Calculated properties

When anatase titanium dioxide [#141] (-0.5% uniaxial strain parallel to [100]) is calculated with GFN1-xTB (tight binding), the V/N is 10.2 Å³ per atom. In experiments on unstrained TiO2 (I41/amd), the volume is 11.35 Å³/atom (298 K, diffraction).

When Ga8P4As3Sb [#156] (+2% uniaxial strain parallel to [11-20]) is calculated with GFN1-xTB (tight binding), the elastic strain energy is 2.333 meV per atom and the uniaxial normal stress (compression negative) is 1.615 GPa.